| Formula | Symmetry | Case | Method | Volume [Å³/atom] | experimental value |
|---|---|---|---|---|---|
| rhombohedral Ga₂NP | R3m, no. 160 | - | PET-OMat-S (machine-learned potential) | 16 | - |
| ScZnInO4 | R3m | +0.5% biaxial strain in the (0001) plane | PET-OMat-S (machine-learned potential) | 13 | - |
| Li2GaInO4 | C2/m | - | PET-OMat-S (machine-learned potential) | 10 | - |
| arsenopyrite (iron arsenic sulfide) | - | biaxially strained by -2.25% in the (001) plane | PBEsol | 13 | unstrained FeAsS (P21/c): volume 14.62 Å³/atom (diffraction) |
| orthorhombic ordered NiGe₀.₅Si₀.₅ | Pmc2₁, no. 26 | - | PBE | 13 | - |
| tetragonal PdHgPb₄ | I422, no. 97 | uniaxial strain ∥ [001]: -1% | r2SCAN | 26 | - |
| orthorhombic KInHf₂Se₆ | Amm2, no. 38 | - | PET-OMat-S (machine-learned potential) | 29 | - |
| trigonal ordered Mg₂Ge₀.₅Si₀.₅O₄ | P3m1, no. 156 | - | rigid-ion Morse (force field) | 11 | - |
| Ga3AlAs2Sb2 | R3m | +1.5% biaxial strain in the (0001) plane | MACE-MPA-0 (machine-learned potential) | 27 | - |
| cubic PdAg₂Sn | Fm3̄m, no. 225 | - | PBEsol | 17 | - |
| trigonal ordered WS₀.₇₅SeTe₀.₂₅ | P3m1, no. 156 | - | rev-vdW-DF2 | 20 | - |
| trigonal Pb₃CGe₂ | P3m1, no. 156 | - | PET-OMat-S (machine-learned potential) | 29 | - |